Computed values

- InSbSe3, sheet: GGA-PBEsol work function 5.41 eV
- 2H-ScCuO2: GGA-PBEsol lattice constant a 3.203 Å, lattice constant c 11.28 Å; vs experiment: a = 3.216, c = 11.408 Å (50 K, diffraction)
- InAlS3 (R3c, rhombohedral): MACE-MPA-0 (machine-learned potential) formation energy -0.74 eV per atom
- Ti2NP (R-3m, rhombohedral): PET-OMAD-S (machine-learned potential) volume 11.9 Å³ per atom
- Mg3CdZn2O6 (P3m1, trigonal), nitrogen on the oxygen site (NO) (site 2 of 6), doped with 16.7% nitrogen: HSEsol calculated gap between filled and empty levels 0.000 eV
- Si3Ge3N8 (C2): GGA-PBEsol (remark: doubtful: it includes the strain energy of another functional's geometry) formation energy -0.59 eV per atom
- Ge3Si (R3m), neutral Ge-on-Si antisite, 28-atom cell, Ge-rich: GGA-PBEsol formation energy 0.00 eV
- MgCd5Te6 (P3m1), Zn substituting for Cd (site 4 of 5), 1 in 15: r²SCAN calculated widest gap near the Fermi level 1.408 eV, calculated gap between filled and empty levels 1.408 eV
- L12 Fe3Pt (Pm-3m, cubic): GGA-PBEsol density of states within about 0.4 eV of the Fermi level 1.109 states/eV per atom, spin polarisation near the Fermi level -40.74 %, largest spin moment on one atom 2.688 μB; vs experiment: ordered moment = 2.7 μB (ordered fcc, for Fe)
- Cu3NiZn4 (I4/mmm, tetragonal): PET-OMat-S (machine-learned potential) elastic Debye temperature 308.1 K
- Al4Sb3As (P-43m, cubic), silicon on the antimony site (SiSb), 1 out of 12: GGA-PBEsol lattice constant a 6.015 Å, mean distance from the doped site to its 4 nearest neighbours 2.441 Å, change in volume per atom -1.571 %
- SnSi2Ge3 (P3m1, trigonal), (11-20) surface plane, slab thickness 4.1 Å, H-passivated: GGA-PBEsol electron affinity 3.01 eV
- SnGe3 (P63mc, hexagonal), neutral fluorine interstitial (F(i)), calculated in a cell of 32 atoms: GGA-PBEsol density of states within about 0.4 eV of the Fermi level 0.130 states/eV per atom
- Al2PAs (Cm, monoclinic): GGA-PBE lattice constant a 6.877 Å, lattice constant b 11.92 Å, lattice constant c 6.876 Å, density 2.997 g/cm³, mean distance to the nearest neighbour 2.409 Å, β of the conventional cell 109.4 °
- LiRhAl2 (Fm-3m, cubic), (1 1 0) surface plane, 6.4-Å-thick slab: GGA-PBEsol surface energy 1.53 J/m²
- Cd6Te5Se (P31m, trigonal), (10-10) surface plane, 13.9-Å-thick slab: GGA-PBE calculated band gap 1.21 eV
- Mo4S5Se3 (Pm, monoclinic): PBE+D3(BJ) lattice constant a 5.531 Å, lattice constant b 3.195 Å, lattice constant c 12.33 Å, density 5.951 g/cm³, mean distance to the nearest neighbour 2.431 Å, β of the conventional cell 90.01 °
- InGaAl2P4 (Cm, monoclinic), (0 1 0) surface plane, 5.9-Å-thick slab: LAK (remark: doubtful: it includes the strain energy of another functional's geometry) surface energy 0.98 J/m²
- 2H-TaS2 (P63/mmc), neutral N interstitial, 24-atom cell, S-rich: GGA-PBEsol (remark: doubtful: it includes the strain energy of another functional's geometry) formation energy 0.95 eV
- MnFeNi (P3m1, trigonal): GGA-PBEsol formation energy 0.02 eV per atom
- SnPtSe4 (C2/m, monoclinic): PBE+D3(BJ) volume 22.9 Å³ per atom
- wurtzite CdTe (P63mc), (11-20) surface, 13.8 Å film: GGA-PBEsol ionization energy 5.32 eV; vs experiment: CdTe (F-43m): ionisation energy = 5.9 eV (photoemission threshold)
- Hf2ZrS3Se3 (Cm), sheet, 3 layers: LDA ionization energy 5.87 eV
- SiGeN2O (P21, monoclinic), indium on the germanium site (InGe), 1 out of 6: GGA-PBE net spin moment of the cell 0.999 μB, largest spin moment on one atom 0.175 μB
- ScIn4AlN6 (Pm): r²SCAN energy of mixing from Sc5AlN6 and In5AlN6 in the P2/m structure 19.61 meV/atom
- MnSe, (001) film, about 8 Å thick, with Zn for the outermost Mn: GGA-PBE magnetic moment 0.76 μB per atom
- Al2O3, (0001) film, about 11 Å thick, with In for the outermost Al: HSE06@PBE calculated band gap 3.69 eV
- Hf4CN (Cmmm), (100) surface, 15.0 Å film: GGA-PBEsol density of states within about 0.2 eV of the Fermi level 0.590 states/eV per atom
- Mg2Cd3SeTe4 (Cm): GGA-PBE volume 33.7 Å³ per atom
- Sr2Ca2SiGe (Pmn21, orthorhombic), (1 0 0) surface plane, 7.4-Å-thick slab: PW91 (remark: doubtful: it includes the strain energy of another functional's geometry) surface energy 0.75 J/m²
- Sc2InAl2N5 (C2/m, monoclinic), (1 0 0) surface plane, 13.2-Å-thick slab: LDA (remark: doubtful: it includes the strain energy of another functional's geometry) surface energy 3.08 J/m²
- Ti3CoPt2GeSi2 (Amm2, orthorhombic): r²SCAN (remark: doubtful: it includes the strain energy of another functional's geometry) energy of mixing from Ti3Co3GeSi2 and Ti3Pt3GeSi2 in the P31m structure -0.149 meV/atom